DFT results

Formula & Space group & Case & Method & Remark & Calculated band gap [eV] & lab value \\
\hline
orthorhombic CoAuAg$_{2}$ & Pmm2 & - & LAK & - & 0.00 & - \\
Bi2RuFeO6 & C2/m & - & SCAN & - & 0.00 & - \\
rock-salt RbCl & Fm-3m & - & GW (G0W0@PBE) & - & 7.76 & band gap 8.3 eV \\
α-BeCl2 & Ibam & - & PBE0@PBE & - & 8.66 & - \\
trigonal WMnS$_{2}$Se$_{2}$ & P3m1 & - & PBE & - & 0.00 & - \\
trigonal KAgCl$_{2}$ & P$\bar{3}$m1 & - & HSE06@PBE & - & 4.15 & - \\
trigonal InGa$_{2}$Sb$_{3}$ & P3m1 & - & PBE0 & doubtful: the step to a band edge, which was taken from another method's bands, may not hold here & 0.65 & - \\
alpha-Ge$_{3}$N$_{4}$ & - & (0001) biaxial strain, ε = +1% & HSE06@PBE & - & 3.47 & - \\
monoclinic ordered In$_{0.5}$Ga$_{0.5}$N & Cm & +1.5% axial strain in the [100] direction & HSE06@PBE & - & 1.22 & In0.5Ga0.5N (alloy, wurtzite, P63mc): band gap 1.75 eV (film, 295 K, optical absorption) \\
monoclinic Hg$_{2}$ZnTe$_{3}$ & C2 & (001) biaxial strain, ε = +1% & GW (G0W0@PBE) & - & 1.23 & - \\
β-HGaO$_{2}$ & - & - & GW (G0W0@PBE) & - & 5.45 & HGaO2 (Pnma): band gap 4.9 eV (nanostructure, UV-vis absorption) \\
monoclinic CaGa$_{4}$O$_{7}$ & C2/c & -3% axial strain in the [001] direction & HSE06@PBE & - & 4.06 & - \\